Simulation summary

crystal & symmetry & case & observed & theory & remark & calculated minimum direct band gap [eV] \\
\hline
Ba2Cu2O3 (barium copper oxide) & C2/m & (100) facet, 19.4 Å thick film & - & SG4 & - & 1.867 \\
alpha-PbO2-type SnO2 & Pbcn & (110) surface, 3.7 Å film & SnO2 (Pbcn): band gap 3.74 eV (film, optical transmission) & LDA & - & 1.536 \\
In4AlSb5 (indium aluminum antimonide) & I-4m2 & (100) facet, 9.1 Å thick film & - & PBEsol & - & 0.724 \\
KScSeTe & R3m & (11-20) facet, 6.1 Å thick film & - & LDA & - & 0.940 \\
Cd5S3Se2 & Imm2 & - & - & PBEsol & - & 0.662 \\
RbCaCl3 (rubidium calcium chloride) & P4/mbm & (100) facet, 11.0 Å thick film & - & LDA & - & 4.575 \\
Cs2CaF4 (cesium calcium fluoride) & I4/mmm & (001) facet, 14.7 Å thick film & - & HSE06 & - & 6.982 \\
half-Heusler ScNiBi & F-43m & (110) facet, 10.9 Å thick film & - & HSE06 & - & 0.258 \\
Zn2Ge3O8 & - & slab model of the (100) surface, thickness ≈ 10 Å, indices referred to the ordered cell, Cd substituted for the outermost Zn & - & HSE12s & - & 3.768 \\
Cd2SeTe & Pmn21 & - & - & LDA & doubtful: the gap is so narrow that the bands may be crossed or inverted & 0.123 \\
Rh2MoO6 (rhodium molybdenum oxide) & P42/mnm & (001) facet, 13.5 Å thick film & - & HISS & doubtful & 1.171 \\
In4AlP2Sb3 & C2 & (100) facet, 14.6 Å thick film & - & HSE06 & - & 1.474 \\